{"formula": "Fe3Al", "sg": "Fm-3m", "xc": "AM05", "magnetic moment [μB per atom]": 1.44, "experimental value": "saturation moment per atom = 1.3 μB"}
{"formula": "AgCdRbSe2", "sg": "I-4m2, No. 119", "xc": "HSE06 hybrid DFT", "remark": "doubtful", "hole mass (harmonic mean over directions) [m_e]": 1.313}
{"formula": "Ge2LaPt", "sg": "Cmcm, No. 63", "xc": "r2SCAN meta-GGA", "density [g/cm³]": 9.389, "mean distance to the nearest neighbour [Å]": 2.691, "lattice constant a [Å]": 4.430, "lattice constant b [Å]": 17.27, "lattice constant c [Å]": 4.432, "mean distance from Pt to its 5 nearest neighbours [Å]": 2.517, "experimental value": "a = 4.377, b = 17.186, c = 4.394 Å (X-ray diffraction, on the paper's own axes)"}
{"formula": "KScO2", "sg": "P63/mmc", "xc": "HSE06+BSE", "binding energy of the lowest direct exciton [eV]": 1.028, "energy of the lowest bright exciton [eV]": 4.988, "onset of strong absorption (10 per μm) [eV]": 4.872, "reflectance at 589 nm [%]": 10.66, "refractive index at 589 nm": 1.970}
{"formula": "AlFeHfIr", "sg": "F-43m, No. 216", "xc": "v2-sregTM", "hole mass (harmonic mean over directions) [m_e]": 0.251}
{"formula": "Co2Fe2IrNi", "sg": "P2, No. 3", "case": "superlattice period 1 + 1", "xc": "DFT (PBEsol)", "density [g/cm³]": 11.84, "mean distance to the nearest neighbour [Å]": 2.496, "lattice constant a [Å]": 4.338, "lattice constant b [Å]": 7.539, "lattice constant c [Å]": 4.358, "β of the conventional cell [°]": 109.0}
{"formula": "AgAu8InLa2", "sg": "P-4m2, No. 115", "case": "superlattice period 2 + 2", "xc": "PET-OMat-S (machine-learned potential)", "formation energy [eV per atom]": -0.51}
{"formula": "NiSi", "sg": "Pmmn", "xc": "HSE06 hybrid DFT", "density of states within about 0.4 eV of the Fermi level [states/eV per atom]": 0.202}
{"formula": "GeSiY", "sg": "P2/c, No. 13", "case": "superlattice period 2 + 2", "xc": "mBEEF", "remark": "doubtful: it includes the strain energy of another functional's geometry", "formation energy [eV per atom]": -0.49}
{"formula": "CoNi3S4", "sg": "P-43m, No. 215", "xc": "DFT (PBEsol)", "density of states within about 0.4 eV of the Fermi level [states/eV per atom]": 0.818, "spin polarisation near the Fermi level [%]": 8.33, "largest spin moment on one atom [μB]": 0.892, "magnetocrystalline anisotropy (positive for an easy axis) [meV/atom]": 0.000, "magnetocrystalline anisotropy per volume (positive for an easy axis) [MJ/m³]": 0.000, "orbital moment of the most magnetic element [μB]": 0.003}
{"formula": "In2NbO8V", "sg": "C2/m, No. 12", "case": "superlattice period 2 + 2", "xc": "r2SCAN meta-GGA", "density [g/cm³]": 4.896, "mean distance to the nearest neighbour [Å]": 1.833, "lattice constant a [Å]": 8.652, "lattice constant b [Å]": 5.897, "lattice constant c [Å]": 13.33, "β of the conventional cell [°]": 90.02}
{"formula": "Ir4GaSn2Pb", "sg": "P-6m2", "case": "1 + 1 superlattice", "xc": "SCAN+rVV10", "formation energy [eV per atom]": -0.07}
{"formula": "BiO3Y", "sg": "P3m1, No. 156", "case": "superlattice period 1 + 1", "xc": "DFT (PBEsol)", "bulk modulus [GPa]": 133}
{"formula": "Al3CoNi2Ru2", "sg": "R3m, No. 160", "xc": "DFT-LDA", "magnetic moment [μB per atom]": 0.29}
{"formula": "Ag3InSb", "sg": "Pmmn, No. 59", "xc": "PET-OMAD-S (machine-learned potential)", "elastic Debye temperature [K]": 192.0}
{"formula": "Hf2Si4TaW4Zr", "sg": "Amm2, No. 38", "case": "superlattice period 1 + 1", "xc": "r2SCAN meta-GGA", "density [g/cm³]": 12.86, "mean distance to the nearest neighbour [Å]": 2.589, "lattice constant a [Å]": 8.843, "lattice constant b [Å]": 5.084, "lattice constant c [Å]": 8.482, "mean distance from Ta to its 15 nearest neighbours [Å]": 2.990}
{"formula": "CdCsMgRbSb2", "sg": "Pmm2, No. 25", "case": "superlattice period 1 + 1", "xc": "r2SCAN meta-GGA", "volume [Å³ per atom]": 35.7}
{"formula": "Co2Cu", "sg": "I4/mmm, No. 139", "xc": "DFT (PBEsol)", "volume [Å³ per atom]": 10.7}
{"formula": "Co2MnSn", "sg": "P4/mmm, No. 123", "xc": "vdW-DF2", "volume [Å³ per atom]": 14.5, "experimental value": "Co2MnSn (Fm-3m): volume = 13.57 Å³/atom (diffraction)"}
{"formula": "AlGaRh2", "sg": "R-3m, No. 166", "case": "superlattice period 4 + 4", "xc": "DFT-LDA", "density of states within about 0.4 eV of the Fermi level [states/eV per atom]": 0.401}
{"formula": "Al3CuRh4", "sg": "Pmmm, No. 47", "xc": "DFT (PBEsol)", "theoretical band gap [eV]": 0.00}
{"formula": "RhSn2", "sg": "Cmce, No. 64", "xc": "SCAN", "theoretical band gap [eV]": 0.00, "experimental value": "RhSn2 (C16, I4/mcm): band gap = 0 eV (a metal, no gap)"}
{"formula": "isoferroplatinum (FePt3)", "xc": "DFT-LDA", "remark": "not the ground state", "magnetic moment [μB per atom]": 0.99, "experimental value": "FePt3 (disordered, Fm-3m): saturation moment per atom = 1 μB (disordered by plastic deformation, 24.9 at.% Fe)"}
{"formula": "YLuTa2N4", "sg": "P-3m1", "case": "3 + 3 superlattice", "xc": "DFT (PBEsol)", "density of states within about 0.4 eV of the Fermi level [states/eV per atom]": 0.047}